According to PET-MAD-S 1.6 (machine-learned potential), Ta [No. 229] (-0.75% biaxial strain in the (001) plane) has an E_strained − E_unstrained of 0.616 meV/atom and an average in-plane normal stress (+ tensile, − compressive) of -0.786 GPa.

According to GGA-PBEsol, tetragonal PbTiO3 [No. 99] (remark: doubtful) has a mean phonon thermal conductivity κph at a temperature of 300 K of 4.798 W/(m·K), a lattice contribution to the thermal conductivity normal to the c axis at 300 K of 5.633 W/(m·K), a lattice thermal conductivity parallel to c (300 K) of 3.127 W/(m·K) and a Tr(κL)/3 at 300 K with zero isotopic mass variance of 4.808 W/(m·K). Measurements on it find a thermal conductivity of 2 W/(m K) (single crystal).

According to r²SCAN, fcc Pt has a bulk resistivity at room temperature of 10 μΩ·cm. In the lab, it shows a resistivity of 10.5 μΩ cm (bulk value).

At the GGA-PBEsol level, CaGe2 [No. 164] shows a shear modulus (VRH average) of 28.46 GPa, a Young's modulus (Voigt–Reuss–Hill average) of 72.55 GPa, a c11 of 107.3 GPa, a c12 of 43.68 GPa, a c13 of 32.76 GPa and a c33 of 66.80 GPa.

At the GGA-PBEsol level, rock-salt ScP [Fm-3m] shows a volume of 18 A^3/atom. Experiment gives it a volume of 18.74 Å³/atom (diffraction).

At the GGA-PBEsol level, BaPb2As2 [No. 164] shows a c44 of 18.64 GPa and a Voigt-Reuss-Hill Poisson ratio ν_VRH of 0.405.

According to PET-OMAD-S (machine-learned potential), CsCl-type SiRu [No. 221] has a volume of 12 A^3/atom.

At the GGA-PBEsol level, Ga3BP4 [No. 215] shows a hole effective mass mh* harmonically averaged over directions of 0.326 m_0, a shear modulus (VRH average) of 64.74 GPa, a Young's modulus (Voigt–Reuss–Hill average) of 159.6 GPa, a highest Gamma-point phonon wavenumber of the calculated cell of 588.4 cm^-1, a ΔH_mix relative to BP (F-43m) and GaP (F-43m) of 131.6 meV/atom and a Voigt-Reuss-Hill Poisson ratio ν_VRH of 0.233.

At the GGA-PBEsol level, hcp Lu shows a near-Fermi-level density of states (DOS, window half-width ≈ 0.2 eV) of 1.646 states/eV per atom, a Fermi velocity averaged over the Fermi surface of 3.130 10⁵ m/s, a shear modulus (VRH average) of 35.48 GPa, a Young's modulus (Voigt–Reuss–Hill average) of 86.40 GPa, a c11 of 99.53 GPa and a c12 of 30.13 GPa. Measurements on Lu (P63/mmc) find a shear modulus of 27.1 GPa (hcp, 300 K), a Young's modulus of 68.4 GPa (hcp), a C11 of 90.25 GPa (hcp, single crystal, 77.2 K) and a C12 of 32 GPa (single crystal, ultrasonic).

According to LDA, BAlN2 [P-4m2] (remark: doubtful) has a hole effective mass mh* harmonically averaged over directions of 0.741 m_0.

At the PBE+rVV10L level, PtAl4 [No. 139] shows a volume of 16 A^3/atom.

At the LAK level, SnAl2C2 [No. 164] shows a near-Fermi-level density of states (DOS, window half-width ≈ 0.2 eV) of 0.229 states/eV per atom.

According to GGA-PBE, Al6P5N [No. 157] has a volume of 19 A^3/atom.

At the GGA-PBE level, ordered PtGe0.5Si0.5 [No. 123] (remark: without LO-TO splitting) shows a highest Γ-point phonon frequency of 310 cm^-1.

According to rev-vdW-DF2, graphite (C) [P63/mmc] has a shear modulus (VRH average) of 116.3 GPa, a Young's modulus (Voigt–Reuss–Hill average) of 280.7 GPa, a c11 of 1058 GPa, a c12 of 188.8 GPa, a c13 of -4.28 GPa and a c33 of 42.74 GPa. Measurements on it find a shear modulus of 9.7 GPa (graphite, polycrystal, 298 K, isotropic graphite, extrapolated to zero porosity), a Young's modulus of 1000 GPa (graphite, single crystal, whisker, tensile along whisker axis), a C11 of 1060 GPa (graphite, velocity of sound), a C12 of 180 GPa (graphite, single crystal, 293 K), a C13 of 15 GPa (graphite, 298 K, highly ordered pyrolytic graphite, in air) and a C33 of 36.5 GPa (graphite, 298 K, highly ordered pyrolytic graphite, in air).

According to RPBE, D022 VAl3 [I4/mmm] has a Fermi velocity averaged over the Fermi surface of 2.159 10⁵ m/s.